DFT results

formula & symmetry & case & functional & remark & result & experiment \\
\hline
TiBr$_{4}$ & C2/c & +2.4% biaxial strain in the (001) plane & HSE06 & - & calculated band gap 2.79 eV & - \\
Pt$_{2}$Se$_{3}$Te & P3m1 & -0.8% biaxial strain in the (0001) plane & rev-vdW-DF2 & - & a-axis length 3.635 Å; unit-cell edge length c 11.44 Å; density 9.575 g/cc; mean NN distance 2.606 Å; minimum first-shell coordination distance d$_{min}$ of Te 2.699 Å; longest Te–X distance (X = first-shell neighbor) 2.699 Å & - \\
anti-CdCl2-type Cs$_{2}$O & - & -0.75% biaxial strain in the (0001) plane & PET-MAD-S 1.6 (machine-learned potential) & doubtful: it relaxed to a cell whose proportions differ from the given one's by over 8%; without LO-TO splitting & highest-frequency Γ mode without LO–TO splitting 267 cm-1 & - \\
AuLi$_{3}$ & Fm-3m & - & PBEsol & - & bulk modulus B$_{0}$ 37 GPa & - \\
Li$_{2}$AuAsS$_{4}$ & P-42m & - & PET-OMat-S (machine-learned potential) & without LO-TO splitting & highest-frequency Γ mode without LO–TO splitting 364 cm-1 & - \\
MoNb$_{5}$C$_{3}$B$_{3}$ & P3m1 & - & MS2 & - & D(E) averaged from about 0.4 eV below to about 0.4 eV above E$_{F}$ 0.423 states/eV per atom & - \\
AlCu & R-3m & - & PBE & - & V/N 13.8 A^3/atom & AlCu (C2/m): volume 14.03 Å³/atom (diffraction) \\
MoSSe & P-6m2 & P-6m2 order with 30% unlike pairs & LDA & doubtful: it includes the strain energy of another functional's geometry & total energy minus that of the P-6m2 configuration in which 35% of pairs are unlike 1.631 meV per atom & - \\
V$_{2}$Hf$_{3}$N$_{5}$ & Immm & - & SevenNet-l3i5 (machine-learned potential) & - & V/N 10.7 A^3/atom & - \\
tetragonal WSi$_{2}$ & - & -2% uniaxial strain along [100] & WC & - & D(E) averaged from about 0.2 eV below to about 0.2 eV above E$_{F}$ 0.097 states/eV per atom & - \\
KSr2AsI2 & P-6m2 & - & PBE & - & bulk modulus B$_{0}$ 22 GPa & - \\
Ti6GaBSb & P-6 & at 16 GPa & r2SCAN & - & calculated band gap 0.00 eV & - \\